Q: What does HSE06 give for MgSiTeO₆ (space group P4₂nm, no. 102)?
A: The calculated direct gap E_g^dir is 3.77 eV, the calculated band gap with SOC is 3.78 eV, the mass density is 5.30 g/cm^3 and the ΔE vs. competing phases is 106 meV per atom.

Q: What does r²SCAN give for Pb₂TiVO₆ (space group I4mm, no. 107)?
A: The bulk modulus is 70 GPa.

Task: estimate the r²SCAN+rVV10 result for LaMg₂Sb₂ (space group P3̄m1, no. 164).
Answer: bulk modulus 54 GPa

Task: estimate the r²SCAN, harmonic result for TaC (space group P63/mmc).
Answer: softest optical mode frequency at the Γ point (r2SCAN, negative for an unstable mode) 65 1/cm, r2SCAN wavenumber of the highest optical mode at Γ excluding the non-analytical term 733 1/cm, lowest r2SCAN vibrational frequency among modes that double the unit cell (negative for an imaginary mode) 53 1/cm, largest imaginary phonon frequency (r2SCAN, given as negative, 0 if none) 0 1/cm, maximum phonon frequency (r2SCAN) 733 1/cm and r²SCAN mean phonon frequency 389 1/cm

Task: estimate the HSE06 result for lithium peroxide (space group C2/m, no. 12).
Answer: calculated VBM–CBM gap 4.90 eV
Experiment gives Li2O2 (P63/mmc) an optical gap of 3.0 eV (powder, 295 K, UV/Vis diffuse reflectance).

Q: What does r²SCAN give for Al2Te3 (space group Cmc21)?
A: The mass density is 4.48 g/cm^3, the ΔE vs. competing phases is 50 meV per atom and the energy of cohesion is 3.31 eV atom⁻¹.
In the lab, Al2Te3 (hexagonal) shows a density of 4.5 g/cm³ (298 K). In the lab, Al2Te3 (phase not stated) shows a cohesive energy of 3.36 eV per atom (heats of formation).

Task: estimate the the bands' velocities (r²SCAN, with PBEsol's spin-orbit correction) result for CaZrSb (space group P4/nmm, no. 129) (spin-orbit: if heavy).
Answer: unscreened plasma frequency (r2SCAN, spin-orbit corrected where applicable) 2.64 eV

Task: estimate the r²SCAN, Reuss's bound at 300 K result for magnesium sulfide (space group F4̄3m, no. 216).
Answer: r2SCAN Reuss-averaged bulk modulus at 300 K 58.3 GPa
Measurements on MgS (Fm-3m) find a bulk modulus of 78.9 GPa.

Q: What does HSE06 give for Y2CF2 (space group P-3m1) (temperature: 300)?
A: The lattice thermal conductivity along the c axis at 300 K (BTE, HSE06) is 4.08 W m⁻¹ K⁻¹.

Task: estimate the r²SCAN+rVV10 result for Ba₃P (space group R3̄m, no. 166).
Answer: mass density 3.41 g/cm^3, ΔE vs. competing phases 41 meV per atom, energy of cohesion 3.31 eV atom⁻¹ and total density of states (TDOS) at E_F 0.18 per eV per atom

Task: estimate the r²SCAN result for ZrTi2Mo (space group Fm-3m).
Answer: mass density 6.57 g/cm^3, ΔE vs. competing phases 159 meV per atom, energy of cohesion 5.06 eV atom⁻¹ and total density of states (TDOS) at E_F 1.25 per eV per atom

Task: estimate the r²SCAN+D4 result for HfNbBi₂ (space group P4mm, no. 99).
Answer: net magnetization 0.00 Bohr magnetons per atom

Task: estimate the r²SCAN result for YbSn₃(111) surface (space group Pm3̄m, no. 221).
Answer: WF 3.86 eV

Q: What does r²SCAN+rVV10 give for B₃N₃H₂ (space group P2₁/m, no. 11)?
A: The mass density is 1.84 g/cm^3 and the energy of cohesion is 5.73 eV atom⁻¹.

Q: What does DD-RSH-CAM give for MgBeSi2N4 (space group Pmn21)?
A: The calculated smallest vertical gap relative to the band gap E_g, both from DD-RSH-CAM is 0.02 eV.

Q: What does r²SCAN give for RbSn₂P₂(0001) surface (space group R3̄m, no. 166)?
A: The WF is 1.11 eV.

Q: What does r²SCAN give for InNbO3 (space group R3m) (remark: without LO-TO splitting)?
A: The ω_max(Γ) is 606 1/cm.

Q: What does r²SCAN give for Zr₂WN₂ (space group P4/nmm, no. 129)?
A: The calculated VBM–CBM gap is 0.00 eV.

Task: estimate the r²SCAN, for the best-conducting or the mean polarisation result for AlTi₄Si₂N₈ (space group R3m, no. 160).
Answer: lowest plasmon energy for the electric field along the most conductive direction or averaged over directions 1.90 eV

Task: estimate the PBEsol result for vanadium disilicide (space group I4/mmm, no. 139).
Answer: mass density 4.74 g/cm^3, ΔE vs. competing phases 68 meV per atom and total density of states (TDOS) at E_F 0.40 per eV per atom
In experiments on VSi2 (hexagonal, P6222), the density is 4.7 g/cm³.

Q: What does r²SCAN+rVV10 give for Se₈S (space group C2, no. 5) (temperature: 300)?
A: The lattice thermal conductivity κ_L in the c direction at 300 K from the phonon BTE with the r2SCAN functional is 3.20 W m⁻¹ K⁻¹.

Task: estimate the r²SCAN+rVV10 result for PoSe₃(101̄) surface (space group P2₁/m, no. 11).
Answer: E_vac − E_VBM 5.00 eV

Q: What does DD-RSH-CAM with spin-orbit coupling give for Li₂MgSe₂ (space group P4₂/nmc, no. 137)?
A: The calculated smallest vertical gap relative to the band gap E_g, both from DD-RSH-CAM is 0.00 eV.

Task: estimate the r²SCAN result for MgGaAlO₄ (space group P4₁22, no. 91).
Answer: formation energy from the elements -2.84 eV atom⁻¹